DFT results

With PBE, we obtain for HfSiC2 in #156 (-1.5% biaxial strain parallel to (11-20), zero out-of-plane strain) (remark: doubtful) a mean clamped-ion dielectric constant of 13.67 and a directionally averaged long-wavelength refractive index of 3.697.
Calculations on Al3GaAs4 in #215 (-2.25% biaxial strain parallel to (111)) with PBEsol (remark: doubtful) yield a mean clamped-ion dielectric constant of 10.35.
With PBE+D3, we obtain for Rb3Cl2Br in #187 a mean clamped-ion dielectric constant of 2.353.
Calculations on t-HfO2 (+2% biaxial strain parallel to (001)) with LDA yield a mean clamped-ion dielectric constant of 5.065. Experiment gives unstrained HfO2 (phase not stated) an electronic permittivity of 4 (refractive index squared).
Calculations on LiI in Fm-3m (at 2 GPa) with PBEsol yield a mean clamped-ion dielectric constant of 4.574, a directionally averaged long-wavelength refractive index of 2.139 and a refractive index difference ne − no of 0.000. In experiments on LiI (Fm-3m) at ambient pressure, the electronic permittivity is 3.8 (tabulated) and the refractive index is 1.96 (at 470 nm, Eu-activated).
Calculations on CsH in #221 with PBEsol yield a mean clamped-ion dielectric constant of 3.947, a directionally averaged long-wavelength refractive index of 1.987 and a refractive index difference ne − no of 0.000. Experiment gives CsH (Fm-3m) a refractive index of 1.28 (at 589 nm).
With PBE+D3(BJ), we obtain for I-AuBr in #141 (+2% biaxial strain parallel to (110)) a mean clamped-ion dielectric constant of 5.586.
With PBE+D3(BJ), we obtain for Al2TeSe in #160 (remark: doubtful) a mean clamped-ion dielectric constant of 7.741 and a directionally averaged long-wavelength refractive index of 2.782.
With PBEsol, we obtain for rocksalt BaS in #225 a mean clamped-ion dielectric constant of 5.064. Measurements on it find an electronic permittivity of 4.64 (rock-salt).
With PBEsol, we obtain for rock-salt SrTe in Fm-3m a mean clamped-ion dielectric constant of 6.232, a directionally averaged long-wavelength refractive index of 2.496 and a refractive index difference ne − no of 0.000. Experiment gives it a refractive index of 2.367 (at 656 nm).
With PBE, we obtain for Be3ZnO4 in #121 (+1.5% biaxial strain parallel to (001)) a mean clamped-ion dielectric constant of 3.455, a directionally averaged long-wavelength refractive index of 1.859 and a refractive index difference ne − no of -0.005.
With PBEsol, we obtain for MgCd2Te3 in P3m1 (+2% biaxial strain in the (0001) plane, other dimensions held) (remark: doubtful) a mean clamped-ion dielectric constant of 7.965.
With PBE, we obtain for AgCu3OS in #160 (remark: doubtful) a mean clamped-ion dielectric constant of 8.519 and a directionally averaged long-wavelength refractive index of 2.919.
Calculations on ZnSnO3 in #161 with LDA (remark: doubtful) yield a mean clamped-ion dielectric constant of 5.239 and a directionally averaged long-wavelength refractive index of 2.289.
With LDA, we obtain for tetragonal BaTiO3 in #99 (+1.5% biaxial strain parallel to (001)) a mean clamped-ion dielectric constant of 6.476, a directionally averaged long-wavelength refractive index of 2.545 and a refractive index difference ne − no of -0.078. In the lab, unstrained BaTiO3 (P4mm) shows an electronic permittivity of 5.8 (from n squared) and a size of the birefringence of 0.064 (single crystal, at 600 nm). In the lab, unstrained BaTiO3 (perovskite, P4mm) shows a refractive index of 2.4.
With PBEsol, we obtain for Cd5ZnS6 in #156 (remark: doubtful) a mean clamped-ion dielectric constant of 6.252 and a directionally averaged long-wavelength refractive index of 2.500.
With PBE, we obtain for Ga3PAs2 in I-4m2 (remark: doubtful) a mean clamped-ion dielectric constant of 13.17 and a directionally averaged long-wavelength refractive index of 3.629.
Calculations on Hf3Si3N8 in #174 with PBE yield a mean clamped-ion dielectric constant of 5.479, a directionally averaged long-wavelength refractive index of 2.341 and a refractive index difference ne − no of 0.068.
Calculations on rocksalt LiCl (+1% biaxial strain parallel to (111)) with PBEsol yield a mean clamped-ion dielectric constant of 3.062, a directionally averaged long-wavelength refractive index of 1.750 and a refractive index difference ne − no of 0.000. Measurements on unstrained LiCl (Fm-3m) find an electronic permittivity of 2.78. Measurements on unstrained LiCl (rocksalt, Fm-3m) find a refractive index of 1.66 (single crystal).
Calculations on BN in #216 with PBE+D3(BJ) yield a mean clamped-ion dielectric constant of 4.593. Experiment gives it an electronic permittivity of 4.46 (zincblende, 300 K).
Calculations on Cd2SeS in #31 (+1% biaxial strain parallel to (001)) with PBE (remark: doubtful) yield a mean clamped-ion dielectric constant of 7.517 and a directionally averaged long-wavelength refractive index of 2.742. Measurements on Cd2SeS (alloy, P63mc) find a refractive index of 2.35 (film, transmission).
Calculations on LiO4I in #88 with PBEsol yield a mean clamped-ion dielectric constant of 4.134 and a directionally averaged long-wavelength refractive index of 2.033.
Calculations on C5Si in #156 with PBE+D3(BJ) yield a mean clamped-ion dielectric constant of 6.826, a directionally averaged long-wavelength refractive index of 2.613 and a refractive index difference ne − no of -0.022.
Calculations on 10H-SiC in P3m1 (+3.6% biaxial strain in the (0001) plane) with r2SCAN yield a mean clamped-ion dielectric constant of 6.810. Experiment gives unstrained SiC (phase not stated) an electronic permittivity of 6.7 (approximate).